Computed values

At the DFT (PBEsol) level, niobium iron antimonide half-Heusler shows a Hill-averaged shear modulus G_H of 87.24 GPa, a Young's modulus (Voigt–Reuss–Hill average) of 226.0 GPa, a C11 of 341.8 GPa, a C12 of 105.2 GPa, a C44 of 71.01 GPa and a Poisson's ratio from the Hill-averaged bulk and shear moduli of 0.295.

According to PET-OMAD-S (machine-learned potential), monoclinic TlBiTe2 (thallium bismuth ditelluride) in C2/m, No. 12 has a mean atomic volume of 34 A^3/atom.

At the r2SCAN meta-GGA level, L12 Pt3In in Pm-3m (-1.5% biaxial strain in the (001) plane, other dimensions held) shows a ρλ perpendicular to the c-axis of 9.152 10⁻¹⁶ Ω m², a product of resistivity and electron mean free path along the c direction of 9.867 10⁻¹⁶ Ω m², a strain-induced change in total energy of 11.49 meV per atom and a mean in-plane stress σ_∥ (positive = tensile) of -7.911 GPa.

At the DFT (PBE) level, rhombohedral ScAlN2 in R3m, No. 160 shows a formation energy of -1.4 eV per atom.

At the DFT (PBEsol) level, tetragonal NbMo3 in P4/mmm, No. 123 shows a C13 of 153.5 GPa, a C33 of 461.0 GPa, a C44 of 90.41 GPa, a Drude plasma energy ħω_p averaged over directions of 7.755 eV, an ω_p (basal plane) of 7.778 eV and a c-axis unscreened plasma energy of 7.709 eV.

According to PET-OMat-S (machine-learned potential), zinc-blende gallium monoarsenide in F-43m, No. 216 (+3% equibiaxial strain in (111)) has a mean atomic volume of 25 A^3/atom. In the lab, unstrained GaAs (F-43m) shows a volume of 22.59 Å³/atom (diffraction).

At the DFT (PBE) level, B20 CoSi in P213 shows a lowest optical-branch frequency at the BZ center (negative for an imaginary mode) of 187.5 1/cm.

According to DFT (PBE), fcc Ir in Fm-3m (at 4 GPa) has an electronic DOS in a window of about ±0.2 eV centered on the Fermi energy of 0.954 states/eV per atom and a mean magnitude of the group velocity on the Fermi surface of 7.661 10⁵ m/s.

According to DFT (PBEsol), NbRuNiAl in P4mm has a C13 of 187.6 GPa, a C33 of 251.6 GPa, a C44 of 89.87 GPa, a Drude plasma energy ħω_p averaged over directions of 4.715 eV, an ω_p (basal plane) of 4.822 eV and a c-axis unscreened plasma energy of 4.492 eV.

According to DFT (PBEsol), MgAgAs-type LuPtSb (remark: without LO-TO splitting) has a highest Γ-point phonon frequency of 149 1/cm.

At the PBE+D3(BJ) level, δ-HAlO2 in Pmn21, No. 31 (+3% equibiaxial strain in (001)) shows an electron effective mass m* of 0.37 mₑ.

According to optB88-vdW, otavite (cadmium(II) carbonate) in R-3c, No. 167 (under uniaxial strain of -0.75% in the [0001] direction) has a strain-induced change in total energy of 0.122 meV per atom and a uniaxial stress (+ tensile, − compressive) of -0.449 GPa.